1. tetragonal Ba-Ir-In-Sn compound Ba2Ir3InSn4 (space group P-4m2): r2SCAN atomic volume 24.6 Å^3/atom
2. tetragonal Nb-Ag-Zn compound NbAg2Zn3 (space group P4/mmm): r2SCAN atomic volume 15.7 Å^3/atom
3. Y4GeCSb (space group Cmcm): r2SCAN atomic volume 24.8 Å^3/atom
4. monoclinic Rb3Y2TiTe6 (rubidium yttrium titanium telluride) (space group C2/m): r2SCAN+rVV10 atomic volume 35.2 Å^3/atom
5. tetragonal Fe-Co-Ga compound FeCo2Ga4 (space group I4/mmm): r2SCAN atomic volume 13.3 Å^3/atom
6. cubic Dy-Rh-Cd compound Dy4RhCd (space group F-43m): r2SCAN atomic volume 25.7 Å^3/atom
7. tetragonal ferric phosphate (FePO4) (space group I-4): r2SCAN+U atomic volume 16.6 Å^3/atom; vs measured: FePO4 (P3121): volume = 13.94 Å³/atom (diffraction)
8. HfSn(PO4)2 (space group C2/m): r2SCAN atomic volume 13.9 Å^3/atom
9. Pt5Sn2 (space group P4/mmm): r2SCAN atomic volume 17.6 Å^3/atom
10. AgAuS4 (space group P2/c): r2SCAN atomic volume 20.9 Å^3/atom
11. orthorhombic LaCoNb2N4 (lanthanum cobalt niobium nitride) (space group Cmcm): r2SCAN atomic volume 11.7 Å^3/atom
12. LaCu2InSi (space group P4/nmm): r2SCAN atomic volume 19.1 Å^3/atom
13. orthorhombic Y-Ni-Sn compound Y4NiSn8 (space group Pmm2): r2SCAN atomic volume 25.0 Å^3/atom
14. triclinic CaMo2O5(SeO3)2 (space group P-1): r2SCAN+rVV10 atomic volume 13.9 Å^3/atom
15. cubic Nb-Cu-Ga compound Nb6CuGa (space group Pm-3): r2SCAN atomic volume 16.9 Å^3/atom
16. tetragonal Ca-La-Y-Co compound CaLa2YCo (space group P4/mmm): r2SCAN atomic volume 33.1 Å^3/atom
17. tetragonal La2Rh3PdSi4 (lanthanum rhodium palladium silicide) (space group P-4m2): r2SCAN atomic volume 17.8 Å^3/atom
18. Ir6Al2B (space group Fm-3m): r2SCAN atomic volume 13.5 Å^3/atom
19. tetragonal La-Rh-Ir-Ga compound LaRhIrGa2 (space group P4/nmm): r2SCAN atomic volume 18.9 Å^3/atom
20. La2Pd3Ga (space group Fmmm): r2SCAN atomic volume 22.7 Å^3/atom
21. Mg2Pd3Pt (space group Cmmm): r2SCAN atomic volume 15.4 Å^3/atom
22. tetragonal Pt-Cu-Ag compound PtCuAg2 (space group P4mm): r2SCAN atomic volume 15.3 Å^3/atom
23. cubic Ba2HfRuO6 (barium hafnium ruthenium oxide) (space group Fm-3m): r2SCAN atomic volume 13.6 Å^3/atom
24. hexagonal Ho-Zn compound Ho2Zn17 (space group P63/mmc): r2SCAN atomic volume 15.3 Å^3/atom; vs measured: Ho2Zn17 (R-3m): volume = 16.00 Å³/atom (diffraction)